DFT results

Task: estimate the DFT (LDA) result for NaCaIrH6 (space group P4/nmm) (+0.8% biaxial strain in the (001) plane).
Answer: calculated Eg^dir 3.238 eV

Q: What does optB88-vdW give for ordered MgS0.2Se0.2Te0.6 (space group R3m)?
A: The calculated Eg^dir is 1.841 eV.

Task: estimate the DFT-r2SCAN result for Ba2Ag2Te2Se (space group C2/m).
Answer: calculated Eg^dir 1.571 eV

Task: estimate the TASK result for LaSO (space group Cmce).
Answer: calculated Eg^dir 2.882 eV

In experiments on unstrained Bi2O3 (β, tetragonal, P-421c), the band gap is 2.58 eV.
Task: estimate the DSH result for the bismuth oxide Bi2O3 (space group P31c) (-3.6% isotropic strain within the (0001) plane).
Answer: calculated Eg^dir 2.375 eV

Task: estimate the HSE06+D3(BJ) result for C32H30O8S2 (space group P-1) (under an applied pressure of 1.5 GPa).
Answer: calculated Eg^dir 1.191 eV and hole effective mass (harmonic mean over directions) 6.044 mₑ

Task: estimate the DFT-r2SCAN result for the copper magnesium aluminum selenide CuMgAlSe3 (space group Cm) (in the CuCdAlSe3 lattice).
Answer: calculated Eg^dir 1.076 eV

Experiment gives ZrO2 (monoclinic, P21/c) a smallest direct gap of 5.3 eV (electron energy loss spectroscopy).
Q: What does evGW@r2SCAN give for orthorhombic-I ZrO2 (space group Pbca)?
A: The calculated Eg^dir is 5.828 eV.

Q: What does DFT-HSE06 give for ordered SnZn0.5Cd0.5Te2 (space group P3m1) (+2% isotropic strain within the (0001) plane)?
A: The calculated Eg^dir is 0.720 eV.

Q: What does rev-vdW-DF2 give for C22H18O2 (space group P-1)?
A: The calculated Eg^dir is 1.974 eV.

Task: estimate the B1WC result for the titanium oxide TiO3 (space group Cmcm).
Answer: calculated Eg^dir 3.864 eV

Experiment gives ZnTe (cubic, F-43m) a band gap of 2.28 eV (300 K, direct).
Q: What does DFT-r2SCAN give for the zinc telluride ZnTe (space group I4/m)?
A: The calculated Eg^dir is 1.703 eV.

Q: What does DFT-HSE06 give for ordered Cd0.4Zn0.6Se (space group I-4m2)?
A: The calculated Eg^dir is 1.902 eV.

Task: estimate the SCAN0 result for Sr3IrC3P2N (space group Pm).
Answer: calculated Eg^dir 1.582 eV

Q: What does DFT-HSE06 give for the cesium beryllium arsenide CsBe4As3 (space group P4/mmm) (-3% axial strain in the [001] direction)?
A: The calculated Eg^dir is 1.287 eV, the hole effective mass (harmonic mean over directions) is 0.268 mₑ, the strain energy Es is 3.852 meV/atom and the uniaxial normal stress (compression negative) is -2.192 GPa.

Q: What does r2SCAN+D3(BJ)-ATM give for C14H16N2O6 (space group P-1) (at 8 GPa)?
A: The calculated Eg^dir is 1.884 eV.

Task: estimate the HLE16 result for K2HgGeSe4 (space group I-42m).
Answer: calculated Eg^dir 2.261 eV

Q: What does MN15-L give for Se2S (space group P21) (under an applied pressure of 2 GPa)?
A: The calculated Eg^dir is 1.944 eV.

Q: What does GW (G0W0@HSE06) give for CH2Br2 (space group C2/c)?
A: The calculated Eg^dir is 7.616 eV.

Q: What does DFT-HSE06 give for NaO2I (space group C2/c)?
A: The calculated Eg^dir is 2.031 eV.

Q: What does DFT-r2SCAN give for the lithium lutetium oxide LiLuO2 (space group I41/amd) (+0.75% isotropic strain within the (110) plane)?
A: The calculated Eg^dir is 4.639 eV.

Experimentally, V2O5 (Pmmn) has a smallest direct gap of 2.3 eV (powder, diffuse reflectance).
Q: What does HSE06+D3(BJ) give for α-V2O5 (space group Pmmn)?
A: The calculated Eg^dir is 3.866 eV and the hole effective mass (harmonic mean over directions) is 3.018 mₑ.

Q: What does PBE0 give for SnClF3 (space group Cmcm) (under an applied pressure of 4 GPa)?
A: The calculated Eg^dir is 4.632 eV.

Task: estimate the DFT-PBEsol result for the barium bismuth iodide Ba4BiI5 (space group Immm) (sheared by +3.38% between the [010] and [001] axes).
Answer: calculated Eg^dir 1.147 eV